First-principles data

Task: estimate the PBEsol result for Hg incorporated on the Na sublattice (Hg$_{\mathrm{Na}}$) in FeNaO$_2$ (C2/m, monoclinic) (1 in 8).
Answer: unit-cell edge length a 5.329 Å, lattice parameter b 2.996 Å, c 5.643 Å, ⟨d$_{NN}$⟩ (dopant site, 6-fold coordination) 2.384 Å and change in average atomic volume 1.711 %

Q: What does PBEsol give for Co$_2$Rh (P$\bar{3}$m1, trigonal)?
A: The unit-cell edge length a is 2.569 Å, the c is 12.22 Å, the mass per unit volume is 10.50 g/cm3, the mean nearest-neighbor separation is 2.464 Å and the minimum distance between any two atoms is 2.417 Å.

Task: estimate the PBEsol result for SnGeSi (Ima2).
Answer: unit-cell edge length a 4.113 Å, lattice parameter b 5.893 Å, c 12.50 Å, mass per unit volume 4.811 g/cm3, mean nearest-neighbor separation 2.472 Å and closest contact distance among atoms other than hydrogen 2.412 Å

Q: What does PBEsol give for LiNbO$_3$ (C2/m, monoclinic)?
A: The unit-cell edge length a is 5.021 Å, the lattice parameter b is 9.616 Å, the c is 5.037 Å, the mass per unit volume is 4.128 g/cm3, the mean nearest-neighbor separation is 1.969 Å and the β angle of the conventional unit cell is 102.0 °.
In the lab, LiNbO3 (R3c) shows a density of 4.64 g/cm³ (298 K).

Task: estimate the PBE result for TiGeSi (Imm2).
Answer: unit-cell edge length a 3.044 Å, lattice parameter b 3.494 Å, c 8.618 Å, mass per unit volume 5.384 g/cm3, mean nearest-neighbor separation 2.708 Å and minimum distance between any two atoms 2.691 Å

Task: estimate the PBE result for C$_5$GeSi$_6$ (P31m, trigonal).
Answer: unit-cell edge length a 5.597 Å and c 5.315 Å

Q: What does PBE give for ZrHfO4 (I-4m2)?
A: The unit-cell edge length a is 4.018 Å, the c is 10.68 Å, the mass per unit volume is 6.428 g/cm3, the mean nearest-neighbor separation is 2.075 Å and the minimum distance between any two atoms is 2.070 Å.

Task: estimate the PBE result for Zn substituting for Au (site 2 of 3) in Au5CuSn6 (R-3) (10% Zn).
Answer: unit-cell edge length a 7.631 Å, c 16.44 Å, ⟨d$_{NN}$⟩ (dopant site, 8-fold coordination) 2.841 Å and change in average atomic volume -0.426 %

Task: estimate the PBE result for Nb incorporated on the Zr sublattice (Nb$_{\mathrm{Zr}}$) (site 1 of 2) in HfO$_8$Zr$_3$ (I$\bar{4}$2m, tetragonal) (1 in 6).
Answer: unit-cell edge length a 5.112 Å, c 10.56 Å, ⟨d$_{NN}$⟩ (dopant site, 4-fold coordination) 2.008 Å and change in average atomic volume 0.080 %

Task: estimate the PBEsol result for Al$_4$AsP$_3$ (P$\bar{4}$3m, cubic).
Answer: unit-cell edge length a 5.527 Å

Task: estimate the PBE result for F incorporated on the O sublattice (F$_{\mathrm{O}}$) (next to 2 Ti) in orthorhombic perovskite BaO$_3$Ti (1 in 18).
Answer: unit-cell edge length a 4.063 Å, lattice parameter b 5.707 Å, c 5.715 Å, ⟨d$_{NN}$⟩ (dopant site, 2-fold coordination) 2.168 Å and change in average atomic volume -1.739 %

Q: What does PBE give for Al$_2$NP (P3m1, trigonal)?
A: The unit-cell edge length a is 3.487 Å, the c is 5.791 Å, the mass per unit volume is 2.694 g/cm3, the mean nearest-neighbor separation is 2.037 Å and the minimum distance between any two atoms is 1.909 Å.

Task: estimate the PBEsol result for Nb substituting for Ti (next to 6 Al and 8 Ti) in Ti4MoAl3 (Cm) (under -3% of biaxial strain in the (100) plane (on the ordered crystal's own axes), 12.5% Nb).
Answer: unit-cell edge length a 10.34 Å, lattice parameter b 8.850 Å, c 2.724 Å, ⟨d$_{NN}$⟩ (dopant site, 14-fold coordination) 2.919 Å and change in average atomic volume -0.005 %

Q: What does PBEsol give for 2H delafossite AgAlO$_2$?
A: The unit-cell edge length a is 2.883 Å, the c is 12.21 Å, the mass per unit volume is 6.303 g/cm3, the mean nearest-neighbor separation is 1.964 Å and the minimum distance between any two atoms is 1.921 Å.
Experiment gives it a = 2.896, c = 12.219 Å (structure determination).

Q: What does r²SCAN give for Ba incorporated on the K sublattice (Ba$_{\mathrm{K}}$) in H$_3$KMg (Pm$\bar{3}$m, cubic) (1 in 8)?
A: The unit-cell edge length a is 4.030 Å, the ⟨d$_{NN}$⟩ (dopant site, 12-fold coordination) is 2.780 Å and the change in average atomic volume is 3.421 %.

Q: What does PBEsol give for Al$_2$AsSb (R3m, rhombohedral)?
A: The unit-cell edge length a is 4.190 Å and the c is 20.57 Å.